First-principles data

We ran r²SCAN+rVV10 on Pb3Zr2TiO9 [Amm2] and found that its direction-averaged hole mass mh (harmonic mean) is 0.563 m_0.
We ran PBEsol+D3(BJ) on tetragonal indium silver selenide InAgSe [#123] (at 15 GPa) and found that its atomic volume is 21.0 A^3/atom.
We ran PBE on cubic MgYAuPb intermetallic [#216] (+1% biaxial strain in the (001) plane) and found that its wavenumber of the lowest-lying optical phonon at the Brillouin zone centre (negative if imaginary) is 52.46 cm-1.
When orthorhombic TiTaSiGe [#47] (-2% biaxial strain in the (001) plane) is calculated with PET-OMat-S (machine-learned potential), the atomic volume is 15.6 A^3/atom.
When cubic scandium lanthanum nitride Sc3LaN [#221] is calculated with PET-OMat-S (machine-learned potential), the wavenumber of the lowest-lying optical phonon at the Brillouin zone centre (negative if imaginary) is 114.1 cm-1.
We ran LDA+U on hexagonal LiYTa intermetallic [#194] (on the lattice of LiScTa) and found that its density of states within about 0.2 eV of the Fermi energy is 1.160 states/eV per atom.
When monoclinic Ge3Si5C4 [#6] (at 15 GPa) is calculated with LDA, the density of states within about 0.4 eV of the Fermi energy is 0.170 states/eV per atom.
When TiSn2S3Se3 [P3m1] is calculated with PET-OMat-S+D3(BJ) (machine-learned potential) (remark: without LO-TO splitting), the highest phonon wavenumber at q = 0 (without LO–TO splitting) is 335 cm-1.
We ran r²SCAN on monoclinic indium copper oxide InCu7O4 [#12] and found that its CBM effective mass is 0.19 m_0.
Experiment gives MgZnO2 (alloy, P63mc) a band gap of 4.5 eV (film). When monoclinic magnesium zinc oxide MgZnO2 [#6] (-2% biaxial strain in the (010) plane) is calculated with PBE, the calculated lowest direct bandgap is 1.703 eV.
We ran PBEsol on MoNbTi2O8 [C2/m] and found that its a is 9.439 Å, its b lattice parameter is 5.846 Å, its unit-cell edge length c is 4.721 Å, its crystallographic density Dx is 5.260 g/cm^3, its mean nearest-neighbour (NN) spacing is 1.970 Å and its angle β between the conventional lattice vectors a and c is 91.39 degrees.
When tetragonal lead iron tantalum oxide Pb2FeTaO6 [#123] is calculated with PBEsol (remark: not the ground state), the net magnetic moment μ is 0.38 Bohr magnetons per atom.
We ran PBEsol on BaCl2 [Pnma] and found that its calculated electronic band gap is 4.88 eV.
We ran PBE on Sc7GaN8 [P2/m] and found that its atomic volume is 11.3 A^3/atom.
When MoPtNiAl3 [Amm2] (+2.4% uniaxial strain along [100]) is calculated with SCAN, the density of states within about 0.2 eV of the Fermi energy is 0.411 states/eV per atom.
We ran PET-OMAD-S (machine-learned potential) on Sn2S3Se [Imm2] and found that its atomic volume is 23.7 A^3/atom.